DFT results

According to PBEsol, CaC2 (calcium carbide) (space group I4/mmm) has a unit-cell parameter a of 3.820 Å and a c-axis lattice parameter of 6.338 Å. When it is measured, a = 3.87, c = 6.37 Å (C11, CaC2 type, form stable below 480 C).
At the PBE0 level, BaTm2ZnO5 (space group Pnma) (remark: 4f levels left out) shows a theoretical Eg of 5.5 eV.
At the vdW-DF2 level, HgCr2Se4 (mercury chromium selenide) (space group Fd-3m) shows a m_spin(Cr) of 2.92 Bohr magnetons. Experimentally, HgCr2Se4 (Fd-3m) has an ordered moment of 3 μB (for Cr, 2 K, saturation magnetization per Cr ion).
According to HSE06+D3, Sr2CdGe2OS6 (space group P-421m) has a theoretical Eg of 3.7 eV. As measured, it has a band gap of 3.13 eV (tetragonal).
At the BEEF-vdW level, Heusler Ni2HfSn shows an atomic volume of 16 Å³ per atom. In the lab, it shows a volume of 15.19 Å³/atom (diffraction).
At the LAK level, Tl2TeBr6 (space group P4/mnc) shows an atomic volume of 35 Å³ per atom. Experiment gives it a volume of 33.10 Å³/atom (diffraction).
At the PBEsol level, Heusler Pd2HfIn shows a formation enthalpy of -0.7 eV per atom.
According to r²SCAN0, tetragonal trinickel phosphide has a m_spin(Ni) of 0.92 Bohr magnetons.
At the r2SCAN level, Cu2MgSiS4 (space group Pmn21) shows a binding energy per atom relative to free atoms of 4.09 eV per atom.
According to r²SCANh, InI (space group Cmcm) has a theoretical Eg (direct) of 2.04 eV.
At the revPBE level, Cr3C2 (chrome carbide) (space group Pnma) shows a unit-cell parameter a of 5.503 Å, a b of 2.799 Å and a c-axis lattice parameter of 11.511 Å. In experiments on Cr3C2 (Pnma), a = 5.533, b = 2.829, c = 11.472 Å (diffraction, on the paper's own axes).
According to r²SCANh, K3NaSn3Se8 (space group P4/nbm) has an atomic volume of 31 Å³ per atom.